Calculated properties

TiGeO4 in Cmmm, (100) surface, 9.6 Å film / HSE06 / ionization potential (IP) 8.62 eV
NaCl-type SnSe, (001) face, 9.1 Å thick / PBE / ionization potential (IP) 4.20 eV; vs lab value: SnSe (orthorhombic (GeS-type, Pnma)): ionisation energy = 4.92 eV ((100) face, XPS secondary cut-off)